First-principles data

As measured, GeSb2Te4 (alloy, R-3m) has a highest zone-centre phonon of 172.5 cm⁻¹ (film, Raman scattering at 633 nm).
Task: estimate the r2SCAN+rVV10 result for rhombohedral GST124 (R3m, no. 160) (remark: without LO-TO splitting).
Answer: highest optical phonon frequency at Γ 183 cm⁻¹

Task: estimate the PBEsol0 result for AlTaO4 (Cmc21) (+1.5% uniaxial strain along [001]).
Answer: calculated minimum direct band gap 5.736 eV

Task: estimate the DFT-PBEsol result for AuIn2 (Fm-3m).
Answer: compression modulus 70 GPa

Q: What does DFT-PBEsol give for monoclinic GeSi5N8 (Pm, no. 6) (-3.6% biaxial strain in the (100) plane)?
A: The strain energy is 41.52 meV atom⁻¹ and the average in-plane stress (tensile positive) is -17.73 GPa.

Q: What does optB88-vdW give for rhombohedral ZrNbCSi (R3m, no. 160)?
A: The ΔHf is -0.58 eV/atom.

Q: What does PBE+D3(BJ) give for trigonal In4Se3S (P3m1, no. 156)?
A: The calculated minimum direct band gap is 0.348 eV.

When Mn2As (P4/nmm) is measured, the volume is 14.86 Å³/atom (diffraction).
Task: estimate the MACE-MPA-0 (machine-learned potential) result for Mn2As (P4/nmm).
Answer: cell volume per atom 13.9 Å3/atom

Q: What does DFT-PBEsol give for trigonal Zr4Nb2C3N3 (P-3m1, no. 164) (P-3m1 order with 33% unlike pairs)?
A: The density of states N(E) averaged over approximately EF ± 0.4 eV is 0.296 states/eV per atom.

Q: What does DFT-PBEsol give for monoclinic CuGe4Se2Te3 (Cm, no. 8)?
A: The ΔHf is -0.12 eV/atom.

Task: estimate the PET-MAD-S 1.6 (machine-learned potential) result for CuAu-I ordered InGaAs2 (P-4m2, no. 115) (remark: without LO-TO splitting).
Answer: highest optical phonon frequency at Γ 239 cm⁻¹

Task: estimate the DFT-PBE result for orthorhombic W2GeSi3 (Amm2, no. 38) (+1.5% biaxial strain in the (100) plane).
Answer: cell volume per atom 14.4 Å3/atom

Q: What does PW91 give for monoclinic PbSi5 (P2/m, no. 10) (remark: doubtful: it includes the strain energy of another functional's geometry)?
A: The ΔHf is 0.20 eV/atom.

Q: What does PBE+D3(BJ) give for trigonal Cd2HgZn3Te6 (P3m1, no. 156) (remark: doubtful: it includes the strain energy of another functional's geometry)?
A: The ΔHf is -0.41 eV/atom.

Task: estimate the DFT-PBE result for monoclinic Zr6Al2CO (C2/m, no. 12).
Answer: density of states N(E) averaged over approximately EF ± 0.2 eV 0.631 states/eV per atom

Q: What does PW91+U give for tetragonal Sr2ZrTiO6 (P4mm, no. 99) (at 6 GPa)?
A: The calculated minimum direct band gap is 3.078 eV.

Task: estimate the MACE-MPA-0 (machine-learned potential) result for TaSbSe5 (I4mm).
Answer: softest optical mode frequency at q = 0 (negative if unstable) -40.59 cm⁻¹